With DFT (PBEsol), we obtain for Mn2ZrSnO6 [R3, no. 146] a lattice constant a of 5.349 Å, a lattice constant c of 14.28 Å, a density of 5.853 g/cm³ and a mean distance to the nearest neighbour of 2.057 Å.
Calculations on ordered Sr0.5Ca0.5TiO3 [Cmmm, no. 65] (-2% isotropic strain within the (001) plane) with r2SCAN meta-GGA yield a lattice constant a of 7.507 Å, a lattice constant b of 7.592 Å, a lattice constant c of 3.968 Å, a density of 4.691 g/cm³, a mean distance to the nearest neighbour of 2.048 Å and a shortest distance from O to its first shell of neighbours of 1.908 Å.
With DFT (PBEsol), we obtain for fergusonite lanthanum niobate (-1.5% isotropic strain within the (001) plane) a lattice constant a of 7.133 Å, a lattice constant b of 11.24 Å, a lattice constant c of 5.135 Å, a density of 6.140 g/cm³, a mean distance to the nearest neighbour of 1.974 Å and a shortest distance from O to its first shell of neighbours of 1.855 Å. When LaNbO4 (monoclinic fergusonite, C2/c) is measured, a = 5.558, b = 11.529, c = 5.201 Å (300 K, I2/a setting, powder XRD, on the paper's own axes). When unstrained LaNbO4 (monoclinic, C2/c) is measured, the density is 5.906 g/cm³ (powder, X-ray density, XRD unit cell).
Calculations on K3GaP2 [C2/c, no. 15] with DFT (PBE) yield a lattice constant a of 13.67 Å, a lattice constant b of 8.744 Å, a lattice constant c of 7.881 Å, a density of 1.825 g/cm³, a mean distance to the nearest neighbour of 2.744 Å and a β of the conventional cell of 105.8 °.